| Crystal | Space group | Theory | Result | experimental value |
|---|---|---|---|---|
| Hg4NiF10 | C2/m | r2SCAN+U | Ni spin moment magnitude (with SOC) 1.75 μ_B | - |
| Fe$_{3}$Pt | No. 223 | DFT (r2SCAN) | V/N 13.2 A^3/atom | Fe3Pt (Pm-3m): volume 14.49 Å³/atom (diffraction) |
| MnZn$_{6}$ | No. 166 | DFT (r2SCAN) | relative change in magnetic moment per unit volumetric strain, (dM/M)/(dV/V) 0.56; bulk modulus (K) 85.9 GPa | - |
| BaSb$_{2}$O$_{6}$ | No. 162 | DFT (r2SCAN) | incompressibility 96 GPa | - |
| K$_{2}$Cr$_{3}$Cl$_{2}$F$_{6}$ | No. 14 | r2SCAN+U | Pugh ratio (K/G) 2.36; longitudinal speed of sound 4.52 km/s; v$_{t}$ 2.35 km/s; average elastic wave velocity v$_{m}$ 2.63 km/s; Debye temperature θ$_{D}$ 301 K; minimum lattice contribution to the thermal conductivity 0.76 W/(m·K) | - |
| BaLaB12 | P4/mmm | DFT (r2SCAN) | volume-normalized absorption cross section of a small nanosphere in water (400–700 nm) 6.7 μm²/μm³; volume-normalized absorption cross section of a small nanosphere in water (700–1350 nm) 20 μm²/μm³ | - |
| HfPtGa$_{2}$ | No. 63 | DFT (r2SCAN) | intraband plasma frequency 4.11 eV; root mean square (RMS) electron velocity on the Fermi surface 5.93 ×10⁵ m/s; ρλ 18.9 ×10⁻¹⁶ Ω m²; plasma frequency along the direction where it is lowest 3.78 eV; highest plasma frequency ω$_{p}$ in any direction 4.30 eV; ρλ product along the best axis 16.9 ×10⁻¹⁶ Ω m² | - |
| Sr$_{4}$Ca$_{2}$Bi$_{5}$ | No. 72 | r2SCAN+rVV10 | intraband plasma frequency 1.41 eV; root mean square (RMS) electron velocity on the Fermi surface 2.79 ×10⁵ m/s; ρλ 78.7 ×10⁻¹⁶ Ω m²; plasma frequency along the direction where it is lowest 1.03 eV; highest plasma frequency ω$_{p}$ in any direction 1.89 eV; ρλ product along the best axis 46.9 ×10⁻¹⁶ Ω m² | - |
| La$_{3}$NS$_{3}$ | No. 62 | DFT (r2SCAN) | pressure derivative of the band gap -113 meV/GPa; calculated band-gap deformation potential dE_g/d ln V 5.61 eV; calculated logarithmic volume derivative of the minimum direct bandgap 4.01 eV; bulk modulus (K) 49.7 GPa | - |
| Ce$_{2}$Ni$_{2}$Sn | No. 71 | DFT (r2SCAN) | net magnetic moment μ 0.40 μB/atom | - |
| Cs$_{2}$KNaSe$_{2}$ | No. 72 | r2SCAN+rVV10 | E$_{f}$ -1.32 eV atom⁻¹ | - |
| TlAg$_{2}$TcBr$_{8}$ | No. 2 | r2SCAN+rVV10 | N(E$_{F}$) including spin-orbit coupling 0.12 per eV per atom | - |
| Sc$_{3}$Sn | No. 139 | DFT (r2SCAN) | average interband contribution to Im(ε) in the 800–2500 nm range 28 | - |
| Mn$_{4}$ZnC$_{2}$P | No. 187 | DFT (r2SCAN) | absorptive part of the interband relative permittivity at 0.5 eV 16; absorptive part of the interband relative permittivity at 0.75 eV 22; absorptive part of the interband relative permittivity at 1 eV 27; absorptive part of the interband relative permittivity at 1.25 eV 32; absorptive part of the interband relative permittivity at 1.5 eV 32; absorptive part of the interband relative permittivity at 2 eV 26 | - |
| CrFeRh | No. 107 | DFT (r2SCAN) | max. atomic-sphere spin moment m$_{s}$ 3.12 μ_B | - |
| Ag4Zn2Al5 | C2/m | DFT (r2SCAN) | volume-normalized absorption cross section of a small nanosphere in water (400–700 nm) 7.7 μm²/μm³; volume-normalized absorption cross section of a small nanosphere in water (700–1350 nm) 3.2 μm²/μm³ | - |